Formula, Space group, experiment, Functional, Result
MnWO4, P2/c, -, r2SCAN+rVV10, net spin moment 0.0 μB/atom
alpha-PbF2, Pnma, volume 16.01 Å³/atom (diffraction), "r2SCAN, at 300 K with vibrations", equilibrium volume at room temperature (r2SCAN + phonons) 16.26 A^3/atom